First-principles data

1. orthorhombic MoCr2Ge in Ama2: DFT (PBEsol) atomic volume 12.8 Å³/atom
2. tetragonal HfCoPdIn in P4/nmm: DFT (PBEsol) atomic volume 15.9 Å³/atom
3. orthorhombic Sr2Os4GeP3 in Amm2: DFT (r2SCAN) atomic volume 18.5 Å³/atom
4. tetragonal Ti2MoAl in P4/mmm: WC atomic volume 15.9 Å³/atom
5. tetragonal Hf4O4TeS3 in I4mm, I4mm chemical order, 57% hetero-pairs: HSE06+D3 atomic volume 16.6 Å³/atom
6. monoclinic C2As2F12N2Te4 in P2_1/c, at 0.5 GPa: r2SCAN+D3(BJ) atomic volume 17.9 Å³/atom
7. trigonal BeZn2SeTe2 in P3m1: PET-OMAD-S (machine-learned potential) atomic volume 24.1 Å³/atom
8. Hf2V2SiGe in Cmmm: MACE-MPA-0 (machine-learned potential) atomic volume 16.3 Å³/atom
9. HCl3 in P21/m: PET-MAD-S 1.6+D3(BJ) (machine-learned potential) atomic volume 23.2 Å³/atom
10. Ru2Nb2C3 in C2/m: DFT (PBEsol) atomic volume 11.6 Å³/atom
11. hexagonal Mn6NiBi2 in P-62m: PET-OMat-S (machine-learned potential) (remark: not the ground state) atomic volume 18.2 Å³/atom
12. cubic Sr2Au6In in Fm-3m, at 1 GPa: r2SCAN-L atomic volume 24.1 Å³/atom
13. tetragonal manganese distannide in I4/mcm: DFT (PBEsol) atomic volume 18.8 Å³/atom; vs experimental value: volume 20.13 Å³/atom (diffraction)
14. BI3 in P63/m, at 2 GPa: HSE06+D3 atomic volume 33.9 Å³/atom; vs experimental value: BI3 (P63/m) at ambient pressure: volume 38.96 Å³/atom (diffraction)
15. alpha-tungsten monoboride in I4_1/amd: TM atomic volume 10.3 Å³/atom; vs experimental value: volume 10.27 Å³/atom (diffraction)
16. Li4HF3 in Pm-3m, +0.75% uniaxial strain along [111]: DFT (r2SCAN) atomic volume 7.9 Å³/atom
17. Ru2Ni3Al3Si2 in Amm2, +3% biaxial strain in the (001) plane: DFT (r2SCAN) atomic volume 12.4 Å³/atom
18. monoclinic ordered Cs0.4Na0.6Br in C2/m: PET-MAD-S 1.6+D3(BJ) (machine-learned potential) atomic volume 34.0 Å³/atom
19. tetragonal Nb8Ru in I4/mmm: GFN1-xTB (tight binding) atomic volume 18.3 Å³/atom
20. tetragonal FeNi5 in P4/mmm, biaxially strained by +3% in the (001) plane: DFT (PBEsol) atomic volume 10.8 Å³/atom
21. rhombohedral Ti7Mo6 in R-3m: DFT (PBEsol) atomic volume 16.3 Å³/atom
22. tetragonal Hf5Mn4Ru in P4/mmm: hybrid DFT (HSE06) (remark: doubtful: it relaxed to a cell whose proportions differ from the given one's by over 8%) atomic volume 17.8 Å³/atom
23. α-strontium metasilicate, biaxially strained by -0.5% in the (010) plane: rigid-ion Morse (force field) atomic volume 15.3 Å³/atom; vs experimental value: unstrained SrSiO3 (C2/c): volume 14.92 Å³/atom (293 K, diffraction)
24. wurtzite CdSe in P63mc: MACE-MPA-0 (machine-learned potential) atomic volume 30.3 Å³/atom; vs experimental value: volume 28.05 Å³/atom (diffraction)
25. NiPS3 in C2/m, +3% uniaxial strain along [100]: rev-vdW-DF2 atomic volume 18.4 Å³/atom
26. rhombohedral K3TeO3F3 in R3, biaxially strained by -1.5% in the (0001) plane: DFT (r2SCAN) atomic volume 16.9 Å³/atom
27. cubic neon in Fm-3m: HSE06+D3 (remark: doubtful: two programs disagree under rVV10) atomic volume 18.1 Å³/atom
28. hexagonal CsClF2 in P6_3/mmc: hybrid DFT (HSE06) atomic volume 30.8 Å³/atom
29. η-uranium trioxide: DFT (r2SCAN) atomic volume 13.5 Å³/atom; vs experimental value: UO3 (Pm-3m): volume 18.06 Å³/atom (diffraction)
30. orthorhombic Ti2Ni3 in Cmcm: PET-OMat-S (machine-learned potential) atomic volume 12.9 Å³/atom
31. orthorhombic NbNi in Pmma, +2.4% axial strain in the [001] direction: DFT (r2SCAN) atomic volume 14.2 Å³/atom
32. tetragonal La2AlO2 in I4/mmm: hybrid DFT (HSE06) atomic volume 23.9 Å³/atom